Computed values

InAl$_{4}$NAs$_{4}$ (R3m); PBEsol; average volume per atom 21 A^3/atom
intermetallic Sc$_{4}$Pd$_{5}$In (P4/mmm); AM05; density of states within about 0.2 eV of the Fermi energy 0.638 states/eV per atom
intermetallic ZrTa$_{3}$Zn$_{2}$ (Fmm2); PET-OMAD-S (machine-learned potential); lowest optical-branch frequency at the BZ center (negative for an imaginary mode) 72.25 cm⁻¹
intermetallic Pd$_{3}$Zn$_{2}$In (P4/mmm), -2.4% uniaxial strain along [100]; r²SCAN; average volume per atom 15 A^3/atom
AgCd2GaTe4 (I-42m); PBEsol; computed minimum direct band gap 0.444 eV
zirconium vanadium sulfide ZrV$_{2}$S$_{4}$ (Cm); r²SCAN; net spin moment 0.0 μB per atom
tin silicide SnSi$_{5}$ (P2/c); PBEsol; heat of formation 0.1 eV per atom
beta-Pt$_{2}$Si, +2.25% shear strain between [1-100] and [0001]; PBEsol; computed bandgap 0.0 eV
tetragonal SiS$_{2}$, +3.6% shear strain between [110] and [001]; DD-r2SCANH; computed bandgap 5.0 eV
MnN (I4/mmm); PBEsol; lattice constant a 2.901 Å; lattice constant c 4.039 Å; theoretical density 6.735 g/cm^3; ⟨d$_{NN}$⟩ 2.019 Å; shortest bond length from N to its first coordination sphere 2.019 Å; maximum first-shell N–neighbour separation r$_{max}$ 2.052 Å; vs experiment: a = 2.994, c = 4.175 Å (synchrotron powder X-ray diffraction)
hafnium zirconium platinum antimonide Hf$_{3}$Zr$_{3}$PtSb$_{2}$ (P$\bar{6}$2m), +2% biaxial strain in the (0001) plane, other dimensions held; PET-OMat-S (machine-learned potential); total energy per atom referenced to zero strain 13.67 meV/atom; average in-plane stress (tensile positive) 4.800 GPa
intermetallic TiCu$_{4}$Cd (F$\bar{4}$3m), on the lattice of ZrCu4Cd; PBEsol; bulk modulus B 114 GPa
CoRhNiAg (Cmm2); optPBE-vdW; computed bandgap 0.0 eV
intermetallic MnFe$_{5}$PtCo (Amm2), at 7.5 GPa; PBEsol; density of states within about 0.2 eV of the Fermi energy 0.872 states/eV per atom; spin polarization P close to the Fermi level 10.47 %; largest single-site spin moment (m$_{max}$) 2.665 μ_B
yttrium tantalum oxide YTaO$_{4}$ (P$\bar{4}$m2), at 7.5 GPa; PBEsol; hole effective mass (harmonic mean over directions) 1.310 m0
C$_{4}$Cl$_{3}$CoO$_{4}$Si (R3), +0.75% uniaxial strain along [11-20]; rVV10; total energy per atom referenced to zero strain 0.017 meV/atom; stress along the uniaxial loading direction (positive for tension) 0.039 GPa